DFT results

According to rev-vdW-DF2, Al2YGe2 (P-3m1) has a density of states N(E) averaged over approximately EF ± 0.2 eV of 0.308 states/eV per atom.

According to DFT (r2SCAN), LaLi2CsI6 (R3) (remark: doubtful) has a directionally averaged hole effective mass (harmonic mean) of 1.603 m₀.

At the DFT-PBEsol level, γ′-Co3Ti (-1.5% isotropic strain within the (001) plane) (remark: doubtful: the cells may be in different spin or electronic states, so their differences needn't come from the stated change) shows a wavenumber of the lowest-lying optical phonon at the Brillouin zone centre (negative if imaginary) of 207.1 cm^-1.

According to DFT-PBEsol, RbKS (P4_2/mmc) has a CBM effective mass of 0.35 m₀.

According to hybrid DFT (HSE06), chalcopyrite GaAgTe2 (uniaxial strain ∥ [110]: -0.75%) has a mean transverse normal strain of 0.237 %.

At the hybrid DFT (HSE06) level, TiIrCoAl (F-43m) (at 8 GPa) shows a calculated bandgap of 0.00 eV.

At the r2SCAN0 level, ordered In0.4Ga0.6N (I-4m2) shows a calculated bandgap of 2.54 eV. When In0.4Ga0.6N (alloy, P63mc) is measured, the band gap is 2.05 eV (film, optical transmission).

According to DFT-PBEsol, HfRbCsCl4Br2 (I-4m2) has a Debye temperature (elastic) of 129.8 K.

At the SevenNet-0 (machine-learned potential) level, InSb (Cmcm) (+1.2% isotropic strain within the (010) plane) (remark: doubtful) shows an energy difference ΔE with respect to the unstrained lattice of 1.700 meV/atom and a half-trace of the in-plane stress tensor (compression negative) of 0.736 GPa.

According to DFT (r2SCAN), AcSeBr (P4/nmm) has a lattice parameter along the a axis of 5.261 Å, a lattice parameter c of 7.473 Å, a theoretical density of 6.195 g/cm3, a ⟨dNN⟩ of 3.182 Å and an avg. distance from Se to its 4 NNs of 3.078 Å.

At the HLE17 level, NaPSe3 (C2/m) shows a CBM effective mass of 1.63 m₀.

At the DFT (LDA) level, SnGe5 (Imm2) (+1.5% isotropic strain within the (010) plane) shows a calculated bandgap of 0.00 eV.

At the DFT-PBEsol level, YSc5N6 (Pmmm) (remark: without LO-TO splitting) shows a highest optical phonon frequency at Γ of 628 cm^-1.

At the DFT (LDA) level, TaMoCo2 (Cmmm) shows a formation energy of -0.08 eV/atom.

According to MACE-MPA-0 (machine-learned potential), PbAgO2 (P4/mmm) has a formation energy of -0.66 eV/atom.

At the DFT (LDA) level, Al3Mo8B (P422) shows a density of states N(E) averaged over approximately EF ± 0.4 eV of 0.694 states/eV per atom.